[DFT-r2SCAN] ordered Cd0.2Hg0.8S0.6Te0.4 (space group Imm2): E_f = -0.3 eV atom⁻¹
[BEEF-vdW] MgGeF6 (space group P-31c): electron band mass = 0.66 m_e
[optB88-vdW] cubic CaMnO3 (remark: not the ground state): density of states N(E) averaged over approximately EF ± 0.2 eV = 0.420 states/eV per atom, spin polarization around the Fermi energy = 88.88 %, maximum local spin moment = 2.552 Bohr magnetons; vs measured: CaMnO3 (Pnma): ordered moment = 2.6 μB (for Mn)
[DFT-r2SCAN] Nb4Pd3 (space group P6/mmm): crystallographic density Dx = 9.838 g/cm^3, mean nearest-neighbour distance = 2.627 Å, cell parameter a = 5.177 Å, c lattice constant = 5.024 Å, mean Pd-site bond distance (CN = 4) = 2.589 Å